First-principles data

When rock-salt SrSe [Fm-3m] is calculated with GW (G0W0 from r2SCAN), the calculated direct band gap is 4.65 eV, the quasiparticle renormalization factor Z at the VBM is 0.79, the QP weight at the CBM is 0.82, the calculated band gap including spin-orbit coupling is 3.88 eV and the calculated smallest same-k valence-to-conduction gap with SOC is 4.52 eV. Experimentally, SrSe (Fm-3m) has a smallest direct gap of 4.47 eV (single crystal, optical spectra) and a band gap of 3.81 eV (single crystal, optical spectra).
We ran r²SCAN on hafnium aluminum boride (Hf2AlB6) [P6/mmm] and found that its imaginary part of the interband dielectric function at 3 eV is 15 and its imaginary part of the interband dielectric function at 5 eV is 9.8.
When intermetallic Ca4MgIn5 [P4/mmm] is calculated with r²SCAN (remark: metallic, and in good metals electrons carry most of the heat), the Pugh's ratio B/G is 2.08, the vl is 3.72 km/s, the transverse wave speed cT is 2.01 km/s, the vm is 2.25 km/s, the Debye temperature θD is 223 K and the amorphous limit of the lattice thermal conductivity is 0.48 W/m-K.
We ran r²SCAN on cerium rhodium silicide (Ce4Rh4Si3) [C2/c] and found that its μ0M is 0.19 T and its spin polarization P at the Fermi energy is 50 %.
We ran r2SCAN+U on AlVSbO6 [P42nm] and found that its Néel temperature TN is 18 K, its magnetic transition temperature from mean-field theory (MFT) is 25 K, its paramagnetic Curie temperature θp is -24 K, its magnon bandwidth is 14 meV, its maximum spin wave speed c_max is 8.4 km/s and its velocity of the slowest spin waves is 4.4 km/s.
When AgTeO3 [P21/c] is calculated with r²SCAN, the E_form is -0.80 eV per atom.
We ran r²SCAN on CaZrGeO5 [P-1] and found that its modulus of elasticity in shear is 58.8 GPa, its Young modulus is 150 GPa, its Poisson's ratio ν is 0.27, its volumetric mass density is 4.43 g/cm^3, its K is 104 GPa and its AU is 0.92.
When MgPtF6 [R-3] is calculated with r2SCAN shifted to the HSE06 gap, the photon energy at which the direct absorption coefficient reaches 1 μm⁻¹ is 4.86 eV, the calculated absorption threshold measured from the band-gap energy is 0.13 eV, the photon energy at which the direct absorption coefficient reaches 10 μm⁻¹ is 5.04 eV, the α_dir(589 nm) is 0.00 per μm and the ideal solar cell efficiency for a 0.5 μm thick absorber with direct absorption only is 0.0 %.
When Ag2FeI4 [I-42m] is calculated with HSE06, the maximum magnitude of the atomic-sphere moment μ(Fe) is 3.60 μB.
We ran r²SCAN on intermetallic Y4Ru2Pt [R-3m] and found that its Y 4d projected DOS at the Fermi level (states/eV per Y atom) is 0.49, its Ru 4d projected DOS at the Fermi level (states/eV per Ru atom) is 0.24 and its Pt 5d projected DOS at the Fermi level (states/eV per Pt atom) is 0.11.
We ran HSE06 on strontium beryllium protactinium nitride (SrBePaN3) [P21/m] and found that its calculated band-gap energy is 3.11 eV.
When scandium palladium germanide (Sc6Pd5Ge) [Immm] is calculated with r²SCAN, the nearest-neighbour Sc–Pd distance is 2.83 Å and the nearest-neighbour Sc–Ge distance is 2.87 Å.
When calcium manganese tungsten oxide (Ca2MnWO6) [R3] is calculated with r2SCAN+U, the electron effective mass in the ab plane is 5.8 mₑ and the electron effective mass along c is 7.1 mₑ.
We ran r²SCAN on La2Pd5Ge2 [P4/mmm] and found that its CIE L* is 79, its CIELAB a* is -3, its CIELAB b* (+ yellow, − blue) is 11 and its C* (CIELAB color) is 11.
When vanadium ruthenium nitride (V2RuN) [P63/mmc] is calculated with r²SCAN, the intraband plasma frequency is 4.58 eV, the r.m.s. Fermi speed is 3.97 ×10⁵ m/s, the electrical resistivity times electron MFP is 9.79 ×10⁻¹⁶ Ω m², the lowest Drude plasma frequency is 4.30 eV, the maximum Drude plasma frequency is 4.71 eV and the ρ0λ along the best axis is 9.38 ×10⁻¹⁶ Ω m².
When BaMo(AsO4)2 [P-3] is calculated with r2SCAN+U, the magnitude of CQ(Mo) is 7.25 MHz, the highest Mo NQR frequency is 2.17 MHz, the electric field gradient (EFG) Vzz at arsenic nuclei is -6.26 ×10²¹ V/m², the asymmetry parameter of the electric field gradient at As is 0.01, the magnitude of CQ(As) is 47.1 MHz and the highest As NQR frequency is 23.6 MHz.